- BiAlO₃ (#160): HSE06 a-axis length 5.367 Å, unit cell dimension c 6.725 Å, calculated density 8.433 g cm⁻³, avg. NN distance r_NN 1.932 Å [expt.: BiAlO3 (perovskite, R3c): density 8.201 g/cm³ (from unit-cell volume)]
- ScRhGaAl₄ (#123): r2SCAN a-axis length 4.185 Å, unit cell dimension c 6.695 Å, calculated density 4.609 g cm⁻³, avg. NN distance r_NN 2.606 Å
- CN₂OSe₂ (#19), P = 1 GPa: r2SCAN+D3(BJ) a-axis length 4.287 Å, b-axis length 9.101 Å, unit cell dimension c 10.54 Å, calculated density 3.457 g cm⁻³, avg. NN distance r_NN 1.530 Å, shortest center-to-vertex distance in the C coordination polyhedron 1.165 Å
- COS (#160), P = 2 GPa: HSE06+D3 a-axis length 5.821 Å, unit cell dimension c 5.661 Å, calculated density 1.801 g cm⁻³, avg. NN distance r_NN 1.289 Å, shortest center-to-vertex distance in the O coordination polyhedron 1.161 Å, maximum distance from O to its first-shell neighbors 1.161 Å [expt.: COS (F0_2, R3m) at ambient pressure: a = 6.21, c = 5.87 Å (below 135 K)]
- Mo3MnGa2C2 (P3m1): r2SCAN a-axis length 3.032 Å, unit cell dimension c 12.91 Å, calculated density 8.179 g cm⁻³, avg. NN distance r_NN 2.238 Å
- TiNbCo₅Al (#25): r2SCAN a-axis length 3.414 Å, b-axis length 3.717 Å, unit cell dimension c 7.531 Å, calculated density 8.035 g cm⁻³, avg. NN distance r_NN 2.480 Å
- MgZn₅S₄Se₂ (#156), P = 2 GPa: HSE06 a-axis length 3.886 Å, unit cell dimension c 19.18 Å, calculated density 4.219 g cm⁻³, avg. NN distance r_NN 2.363 Å, shortest center-to-vertex distance in the Mg coordination polyhedron 2.430 Å, maximum distance from Mg to its first-shell neighbors 2.469 Å
- Ti6CSe2 (C2/m): PBEsol a-axis length 10.05 Å, b-axis length 3.278 Å, unit cell dimension c 7.887 Å, calculated density 5.845 g cm⁻³, avg. NN distance r_NN 2.299 Å, lattice parameter β (conventional cell) 90.61 °
- Sc₂MnCuSi₄ (#38), biaxial ε_∥ = -2.4%, (001) plane: r2SCAN a-axis length 6.028 Å, b-axis length 3.829 Å, unit cell dimension c 9.664 Å, calculated density 4.775 g cm⁻³, avg. NN distance r_NN 2.445 Å, shortest center-to-vertex distance in the Si coordination polyhedron 2.319 Å
- HfTaC₂ (#166), biaxial ε_∥ = -2%, (101̄0) plane: r2SCAN a-axis length 3.220 Å, unit cell dimension c 15.46 Å, calculated density 13.99 g cm⁻³, avg. NN distance r_NN 2.227 Å, shortest center-to-vertex distance in the Hf coordination polyhedron 2.266 Å, maximum distance from Hf to its first-shell neighbors 2.293 Å [expt.: unstrained Ta0.5Hf0.5C (alloy, rock salt, Fm-3m): density 13.6 g/cm³ (X-ray diffraction)]
- C₁₂H₁₀Cl₂HgN₂O₄ (#2), P = 1 GPa: HSE06+D3 a-axis length 3.741 Å, b-axis length 6.314 Å, unit cell dimension c 14.30 Å, calculated density 2.612 g cm⁻³, avg. NN distance r_NN 1.268 Å, shortest center-to-vertex distance in the N coordination polyhedron 1.325 Å [expt.: C12H10Cl2HgN2O4 (P-1): a = 3.83, b = 6.563, c = 14.583 Å (single crystal, 298 K, single-crystal X-ray diffraction, on the paper's own axes)]
- TiIrCuAl₅ (#156), biaxial ε_∥ = +1%, (0001) plane: r2SCAN a-axis length 4.242 Å, unit cell dimension c 7.946 Å, calculated density 5.882 g cm⁻³, avg. NN distance r_NN 2.542 Å, shortest center-to-vertex distance in the Ir coordination polyhedron 2.494 Å, maximum distance from Ir to its first-shell neighbors 2.877 Å
- MnSb₂O₆ (#162): r2SCAN a-axis length 5.216 Å, unit cell dimension c 4.639 Å, calculated density 5.992 g cm⁻³, avg. NN distance r_NN 2.022 Å [expt.: a = 5.207, c = 4.663 Å (298 K, diffraction)]
- MgCd₃S₂Se₂ (#160), biaxial ε_∥ = +2%, (0001) plane: HSE06 a-axis length 3.977 Å, unit cell dimension c 37.64 Å, calculated density 5.639 g cm⁻³, avg. NN distance r_NN 2.758 Å, shortest center-to-vertex distance in the Mg coordination polyhedron 2.683 Å, maximum distance from Mg to its first-shell neighbors 2.769 Å
- CO2 (Cmce): r2SCAN+D3(BJ) a-axis length 5.317 Å, b-axis length 4.770 Å, unit cell dimension c 6.419 Å, calculated density 1.796 g cm⁻³, avg. NN distance r_NN 1.167 Å [expt.: CO2 (solid, Pa-3): density 1.568 g/cm³ (solid)]
- W₆Si₃C₂N (#3), biaxial ε_∥ = +0.5%, (001) plane: r2SCAN a-axis length 4.140 Å, b-axis length 6.168 Å, unit cell dimension c 6.357 Å, calculated density 12.96 g cm⁻³, avg. NN distance r_NN 2.277 Å, shortest center-to-vertex distance in the C coordination polyhedron 2.174 Å
- TaNbAs₂P₂ (#6): PBEsol a-axis length 7.628 Å, b-axis length 3.304 Å, unit cell dimension c 8.522 Å, calculated density 8.086 g cm⁻³, avg. NN distance r_NN 2.507 Å, lattice parameter β (conventional cell) 111.8 °
- CdZnS2 (P-4m2), -0.8% biaxial strain in the (110) plane: PBEsol a-axis length 3.938 Å, unit cell dimension c 11.23 Å, calculated density 4.614 g cm⁻³, avg. NN distance r_NN 2.399 Å, shortest center-to-vertex distance in the Cd coordination polyhedron 2.501 Å, maximum distance from Cd to its first-shell neighbors 2.506 Å
- In₂Al₂NAs₃ (#25), -2% uniaxial deformation along [001]: r2SCAN a-axis length 4.033 Å, b-axis length 7.959 Å, unit cell dimension c 5.362 Å, calculated density 5.039 g cm⁻³, avg. NN distance r_NN 2.253 Å, shortest center-to-vertex distance in the Al coordination polyhedron 1.898 Å
- YPtSiGe (C2/m): r2SCAN a-axis length 17.12 Å, b-axis length 4.127 Å, unit cell dimension c 8.520 Å, calculated density 8.490 g cm⁻³, avg. NN distance r_NN 2.591 Å, lattice parameter β (conventional cell) 90.02 °
- SiGe2N4 (P21/m): r2SCAN a-axis length 7.877 Å, b-axis length 3.020 Å, unit cell dimension c 7.900 Å, calculated density 4.661 g cm⁻³, avg. NN distance r_NN 1.774 Å, lattice parameter β (conventional cell) 119.6 °
- VNb5Sn2 (P-4m2): r2SCAN (remark: doubtful: the cell's symmetry or starting geometry may have kept it from a lower structure) a-axis length 5.244 Å, unit cell dimension c 5.268 Å
- C₁₄H₁₄N₄O₆ (#2): HSE06+D3 a-axis length 3.749 Å, b-axis length 7.428 Å, unit cell dimension c 12.34 Å, calculated density 1.631 g cm⁻³, avg. NN distance r_NN 1.134 Å, shortest center-to-vertex distance in the N coordination polyhedron 1.017 Å [expt.: a = 3.671, b = 7.603, c = 12.478 Å (single crystal, 100 K, single-crystal X-ray diffraction, on the paper's own axes)]
- TaMoRh8 (Cmmm), -2% biaxial strain in the (001) plane: r2SCAN a-axis length 3.778 Å, b-axis length 18.83 Å, unit cell dimension c 3.940 Å, calculated density 13.04 g cm⁻³, avg. NN distance r_NN 2.651 Å, shortest center-to-vertex distance in the Rh coordination polyhedron 2.601 Å
- Pd2Te3 (R-3): r2SCAN a-axis length 7.102 Å, unit cell dimension c 16.83 Å, calculated density 8.072 g cm⁻³, avg. NN distance r_NN 2.718 Å
- TiSe (#62), -0.8% uniaxial deformation along [001]: r2SCAN a-axis length 6.490 Å, b-axis length 3.482 Å, unit cell dimension c 6.188 Å, calculated density 6.024 g cm⁻³, avg. NN distance r_NN 2.534 Å, shortest center-to-vertex distance in the Se coordination polyhedron 2.534 Å [expt.: TiSe (Pnma): a = 6.462, b = 3.494, c = 6.222 Å (diffraction, on the paper's own axes)]
- VCoGe₂ (#129), biaxial ε_∥ = +0.5%, (001) plane: r2SCAN a-axis length 3.648 Å, unit cell dimension c 8.129 Å, calculated density 7.830 g cm⁻³, avg. NN distance r_NN 2.473 Å, shortest center-to-vertex distance in the Co coordination polyhedron 2.323 Å, maximum distance from Co to its first-shell neighbors 2.787 Å
- CaFe2B2 (I4/mmm), at 2 GPa: r2SCAN a-axis length 3.629 Å, unit cell dimension c 9.758 Å, calculated density 4.481 g cm⁻³, avg. NN distance r_NN 2.177 Å, mean distance d_avg of the 4 nearest atoms from the B site 1.962 Å
- Nb₃B₄ (#71), +1.2% uniaxial deformation along [100]: r2SCAN a-axis length 3.182 Å, b-axis length 3.290 Å, unit cell dimension c 14.07 Å, calculated density 7.259 g cm⁻³, avg. NN distance r_NN 2.074 Å, shortest center-to-vertex distance in the B coordination polyhedron 1.804 Å [expt.: Nb3B4 (Immm): a = 3.137, b = 3.305, c = 14.82 Å (diffraction, on the paper's own axes); unstrained Nb3B4 (D7b, orthorhombic, Immm): density 7.33 g/cm³]
- Cs2Rh2NiS4 (Cmme), -1.6% biaxial strain in the (001) plane: HSE06 a-axis length 9.800 Å, b-axis length 14.97 Å, unit cell dimension c 6.179 Å, calculated density 4.826 g cm⁻³, avg. NN distance r_NN 2.489 Å, shortest center-to-vertex distance in the Cs coordination polyhedron 3.334 Å
- HgMg4S5 (I-4): HSE06 a-axis length 9.022 Å, unit cell dimension c 5.710 Å, calculated density 3.274 g cm⁻³, avg. NN distance r_NN 2.458 Å, shortest center-to-vertex distance in the Hg coordination polyhedron 2.567 Å, maximum distance from Hg to its first-shell neighbors 2.567 Å
- rorisite (CaFCl) (P4/nmm), +2.4% biaxial strain in the (001) plane: HSE06 a-axis length 3.977 Å, unit cell dimension c 6.682 Å, calculated density 2.971 g cm⁻³, avg. NN distance r_NN 2.583 Å, shortest center-to-vertex distance in the Cl coordination polyhedron 3.005 Å, maximum distance from Cl to its first-shell neighbors 3.403 Å [expt.: unstrained CaFCl (PbFCl type, P4/nmm): a = 3.9 Å]